Simulation summary

formula	symmetry	system	lab value	theory	remark	result
Co5PtTaTi	Pmm2, orthorhombic	-	-	DFT (r2SCAN)	-	Debye temperature from elastic constants 500.9 K
Al2IrMg4Pt	P-6m2, hexagonal	-	-	DFT (r2SCAN)	-	unit-cell edge length a 4.322 angstrom; unit-cell edge length c 8.666 angstrom; ρ 6.377 g/cm3; average nearest-neighbor distance ⟨d_NN⟩ 2.673 angstrom; min. Al–1NN distance 2.496 angstrom; d_max from Al to its first coordination shell 2.496 angstrom
Co6MoTi5	Cmmm, orthorhombic	-	-	DFT (r2SCAN)	-	atomic volume 13 Å3/atom
Bi2Ge3Te6	R-3m, rhombohedral	-	-	DFT (LDA)	-	effective mass of electrons 0.10 m_e
RbAgC2	P42/mmc	-	-	SevenNet-0 (machine-learned potential)	-	elastic stiffness coefficient c44 2.47 GPa; ν_H 0.292
Mo3SSe5	Cm, monoclinic	-	-	HSE06+D3(BJ)	doubtful: it includes the strain energy of another functional's geometry	formation enthalpy -0.8 eV atom⁻¹
Ag3Co2Ir3	Amm2, orthorhombic	-	-	MACE-MPA-0 (machine-learned potential)	-	lowest q = 0 optical phonon frequency ν_opt (minus sign if imaginary) 50.05 cm-1
NiS4V2	C2/m, monoclinic	-	-	DFT (LDA)	-	atomic volume 14 Å3/atom
Na2LiSbTe4	I-4	-	-	DFT-PBEsol	-	ρ 4.348 g/cm3; average nearest-neighbor distance ⟨d_NN⟩ 2.864 angstrom; unit-cell edge length a 7.952 angstrom; average nearest-neighbor distance at the 2-coordinate Te site 2.726 angstrom
F2HNa	R-3m, rhombohedral	-	formation enthalpy = -920.5 kJ/mol, or -2.385 eV/atom (298.15 K, evaluated thermochemical table)	DFT (LDA)	-	formation enthalpy -2.4 eV atom⁻¹
TaW4	I4/m, tetragonal	-	-	hybrid DFT (HSE06)	-	atomic volume 16 Å3/atom
B4CCl6O	R3m, rhombohedral	at 0.5 GPa	-	B1WC	-	calculated E_g^dir 5.405 eV
Hf5Cd4Al	P4/mmm	+0.5% biaxial strain in the (001) plane	-	DFT-PBEsol	-	DOS near E_F (about ±0.2 eV) 0.882 states/eV per atom; strain energy E_s 0.286 meV/atom; mean in-plane stress (negative in compression) 0.506 GPa
VRh3	Pm-3m	+1.6% biaxial strain in the (111) plane	unstrained VRh3 (Pm-3m): volume = 13.66 Å³/atom (diffraction)	DFT (LDA)	-	atomic volume 13 Å3/atom
AlPt3Rh2	Cmmm, orthorhombic	-	-	SevenNet-0 (machine-learned potential)	-	atomic volume 15 Å3/atom
CaCoNiSi2	I-4m2, tetragonal	-	-	DFT-PBEsol	-	DOS near E_F (about ±0.4 eV) 0.649 states/eV per atom
BiGe2Mg2Sb3	C2, monoclinic	-	-	DFT (r2SCAN)	-	calculated bandgap energy 0.4 eV
IrMnRuTi	P42/mmc, tetragonal	-	-	hybrid DFT (HSE06)	-	net spin moment 1.0 μ_B/atom
NiO6SrTaY	F-43m, cubic	-	-	DFT-PBEsol	-	maximum local spin moment 1.590 μ_B
Ag2IrMn3	Pm, monoclinic	-	-	DFT (r2SCAN)	-	atomic volume 16 Å3/atom
Fe4MnPd4Pt3	Pmmm, orthorhombic	-	-	MACE-MPA-0 (machine-learned potential)	not the ground state	Voigt–Reuss–Hill shear modulus 76.70 GPa; VRH-averaged elastic modulus E 201.3 GPa; ν_H 0.313; v_L (polycrystal) 4.786 km/s; polycrystalline shear wave velocity 2.499 km/s; Debye temperature from elastic constants 341.1 K
SnTi3	Pmmn, orthorhombic	+2% uniaxial strain along [001]	-	PET-MAD-S 1.6 (machine-learned potential)	-	atomic volume 18 Å3/atom
L12 Ir3Ti	-	at 2 GPa	-	HISS+SOC	-	calculated bandgap energy 0.0 eV
Al4CrFe5	P4/mmm, tetragonal	+1.5% uniaxial strain along [001]	-	DFT-PBEsol	doubtful	net spin moment 0.1 μ_B/atom
TaCoNiTi	F-43m	-	-	BLYP	-	DOS near E_F (about ±0.2 eV) 1.259 states/eV per atom; average v_F 2.700 10⁵ m/s; electron spin polarization in an energy window around E_F 16.33 %; maximum local spin moment 0.929 μ_B
Pd3Se2	R32	-	-	rev-vdW-DF2	-	B_0 95 GPa
Hf2TaTe6	C2/m, monoclinic	-	-	BEEF-vdW	-	atomic volume 32 Å3/atom
Mn3SeTe3Zn	P3m1, trigonal	-	-	DFT (r2SCAN)	-	calculated bandgap energy 0.7 eV
Bi2OSeSr5	P4/mmm, tetragonal	-	-	MACE-MPA-0 (machine-learned potential)	without LO-TO splitting	maximum zone-center phonon frequency (no LO-TO splitting) 270 cm-1
half-Heusler NbIrGe	F-43m	-	-	DFT-PBEsol	doubtful	hole conductivity effective mass (directional harmonic mean) 0.665 m_e
Al5BN5P	Cm, monoclinic	on the lattice of Ga5BN5P	-	DFT (r2SCAN)	-	average nearest-neighbor distance ⟨d_NN⟩ 1.859 angstrom
CuAl2-type AgIn2	-	+0.75% uniaxial strain along [001]	unstrained AgIn2 (I4/mcm): volume = 22.17 Å³/atom (diffraction)	HISS	-	atomic volume 22 Å3/atom